Computed values

With r²SCAN+rVV10, we obtain for Cs2SrCaBr6 [Fm-3m, no. 225] a calculated band gap of 5.01 eV. With PBE, we obtain for FeRu [P63/mmc] a calculated band gap of 0.00 eV. Calculations on YNi3Be [Pm-3m, no. 221] with r²SCAN yield a calculated band gap of 0.00 eV. With r²SCAN+D4, we obtain for AuTeCl7 [P-1, no. 2] a calculated band gap of 1.68 eV. Calculations on Rb2CuRhBr6 [I4/m, no. 87] with HSEsol yield a calculated band gap of 1.38 eV. Calculations on cubic pyrochlore silver antimonate with DD-r²SCANH with spin-orbit coupling yield a calculated band gap of 2.98 eV. When it is measured, the optical gap is 2.3 eV (at room temperature, by spectroscopic ellipsometry, on a polished pressed pellet). Calculations on rutile GeO2 [P42/mnm] with HSE06 yield a calculated band gap of 3.74 eV. Experiment gives it a band gap of 4.68 eV (rutile, 10 K, optical absorption). Calculations on CrTi2O6 [C2/m, no. 12] with r²SCAN+U+rVV10 yield a calculated band gap of 0.43 eV.